Computed values

Compound; Space group; Case; Theory; Calculated band gap [eV]; experimental value
CuGaSe₂ (copper gallium diselenide); P-4m2; -; B3PW91; 1.22; CuGaSe2 (chalcopyrite, I-42d): band gap 1.68 eV (300 K)
YBiO₄; P2/c; -; r²SCAN; 1.18; -
Hf2NbSe2Te4; P3m1; +1% uniaxial strain along [11-20]; LDA; 0.00; -
InCu₃; P-6m2; -; HISS+SOC; 0.00; -
Al₃BAs₄; Pmm2; lattice fixed to that of Al₃BP₄; HSE06; 1.21; -
Mg₂ZrO₄; Pbam; -; r²SCAN; 4.39; -
MgHgTeSe; Pmm2; -; HSE06; 1.20; -
In₂GaAl₂N₅; I-4m2; -; HSE06; 2.17; -
Li₃Sb (lithium antimonide); Fm-3m; shear strain of +1.2% between the [110] and [001] directions; r²SCAN; 1.07; unstrained Li3Sb (β, Fm-3m): band gap 1.25 eV
BaSiN₂; I-42d; -; TPSS; 2.21; BaSiN2 (Cmce): optical gap 4.1 eV (roughly, at an unstated temperature)
MgNiCuSn; F-43m; -; BEEF-vdW; 0.00; -
Cs₂ScBiTe₄; P2/m; -; LDA; 1.41; -
MgZrTiO₅; Cmc2₁; at 8 GPa; HSE06; 5.10; -
Rb₂PbCd₂Se₄; C2/m; -; HSE06; 2.04; -
gamma-germanium nitride; Fd-3m; +1% strain applied along the [001] axis; GW (G₀W₀@HSE06); 3.54; -
LuMgNO; P4/mmm; lattice fixed to that of LuFeNO; PBEsol; 0.71; -
Al₃NAs₂; I-4m2; at 16 GPa; HSEsol; 1.49; -
Ag₂ZnTiTe₄; I-4; -; HSE06; 1.24; -
La₂Pd₂O₅; P4₂/m; shear strain of +4.5% between the [001] and [110] directions; HLE17; 1.26; -
Nb₂GaC (niobium gallium carbide); R-3m; -; PBEsol; 0.00; -
Y4Te3S4; C2/m; +2.4% shear strain between [100] and [010]; HSE06; 2.16; -
PbZn₃SSe₃; Pmm2; -; OFR2; 0.76; -
PbCl4; C2/c; at 3 GPa; HSE06+D3(BJ); 2.82; -
Hf₂PdAl₃; R-3m; lattice fixed to that of Hf₂NiAl₃; M06-SX; 0.00; -